First-principles data

orthorhombic AlGa2NP2(100) slab [Imm2], 7.3 Å thick layer; PBE0@PBE; calculated band gap E_g: 1.92 eV
rhombohedral ZnCl2 [R-3m], 2D slab, 1 ML; HSE06@PBE; calculated band gap E_g: 6.05 eV
Mo4S5Se3 [Pm]; GW (G0W0 from PBEsol); calculated band gap E_g: 0.97 eV
cubic FeVSb(110) slab [F-43m], 10.2 Å thick layer; WC (remark: doubtful); calculated band gap E_g: 0.00 eV
cubic CdTe; rSCAN; calculated band gap E_g: 1.19 eV [measured: band gap 1.5 eV (bulk)]
CsSbF6 [R-3], (11-20) surface, 12.2 Å film; HSE06@PBE; calculated band gap E_g: 7.40 eV
rhombohedral Al4P3As(11-20) slab [R3m], 7.9 Å thick layer; HSE06+D3(BJ); calculated band gap E_g: 2.05 eV
inverse Heusler Mn2RuSi [F-43m], (110) surface, 4.1 Å film; DFT-PBEsol; calculated band gap E_g: 0.00 eV
Ga4Se3S [Cm], sheet, 1 layer; r2SCAN+D3(BJ); calculated band gap E_g: 2.54 eV
SnCuO2, 2D slab; DFT-PBEsol; calculated band gap E_g: 0.00 eV
Ga3AlN2P2 [Cm]; DFT-PBE; calculated band gap E_g: 0.41 eV
V2WO8 [P2]; DFT-PBEsol (remark: doubtful: it relaxed to a cell whose proportions differ from the given one's by over 8%); calculated band gap E_g: 0.89 eV
HT-clinoenstatite MgSiO3(001) slab, 4.9 Å thick layer; DFT (LDA); calculated band gap E_g: 3.35 eV [measured: bulk MgSiO3 (enstatite, Pbca): band gap 8.8 eV (300 K, normal-incidence specular reflectance)]
α-Hf; PW91; calculated band gap E_g: 0.00 eV [measured: band gap 0 eV (hcp, a metal, no gap)]
tetragonal LaSiGeTaO8(100) slab [I-4m2], 10.4 Å thick layer; rSCAN; calculated band gap E_g: 3.01 eV
trigonal HgMgSe2(11-20) slab [P3m1], 8.5 Å thick layer; HSE06@PBE; calculated band gap E_g: 2.33 eV
Ba3Sr2CdO6 [Pmmm]; HSE06@PBE; calculated band gap E_g: 2.25 eV
CaGe2Sn3O6 [Cm]; HSE06@PBE; calculated band gap E_g: 1.88 eV
monoclinic SiGe2C2 [Cm]; DFT-PBEsol; calculated band gap E_g: 0.00 eV
rhombohedral Mg2AsI(11-20) slab [R3m], 4.4 Å thick layer; hybrid DFT (HSE06); calculated band gap E_g: 2.57 eV
corundum-type In2O3 [R-3c]; hybrid DFT (HSE06); calculated band gap E_g: 2.91 eV [measured: optical gap 3.7 eV (corundum (α))]
trigonal CuAgI2(11-20) slab [P3m1], 10.8 Å thick layer; DFT (r2SCAN); calculated band gap E_g: 1.74 eV
orthorhombic SnRb2O2(100) slab [P212121], 5.9 Å thick layer; HSE06+D3(BJ); calculated band gap E_g: 2.61 eV
Al2CTe [R3m], (11-20) surface, 5.4 Å film; hybrid DFT (HSE06) (remark: doubtful: the step to a band edge, which was taken from another method's bands, may not hold here); calculated band gap E_g: 0.81 eV
monoclinic Mo2S3Se [P21/m], 2D slab, 2 ML; HSE06@PBE; calculated band gap E_g: 1.64 eV [measured: Mo2S3Se (alloy, P63/mmc): optical gap 1.79 eV (1 layer, photoluminescence)]
monoclinic Nb2Ta2HfC5(010) slab [Cm], 6.7 Å thick layer; DFT-PBEsol; calculated band gap E_g: 0.00 eV
orthorhombic ZnSb(010) slab, 11.5 Å thick layer; PBE0@PBE; calculated band gap E_g: 1.44 eV [measured: bulk ZnSb (Pbca): band gap 0.5 eV (298 K)]
Na2CdCl4 [Pbam]; PW91; calculated band gap E_g: 3.75 eV
zinc-blende ZnTe(110) slab, 6.4 Å thick layer; hybrid DFT (HSE06); calculated band gap E_g: 2.13 eV [measured: bulk ZnTe (cubic, F-43m): band gap 2.2 eV (298 K)]
HfZrSe2Te2 [Pm]; PBE+D3(BJ); calculated band gap E_g: 0.00 eV
orthorhombic SnGeO4(100) slab [Cmmm], 9.7 Å thick layer; DFT-PBE; calculated band gap E_g: 0.49 eV
NaCl-type BaO(001) slab, 5.5 Å thick layer; DFT-PBEsol; calculated band gap E_g: 1.97 eV [measured: bulk BaO (Fm-3m): band gap 3.95 eV]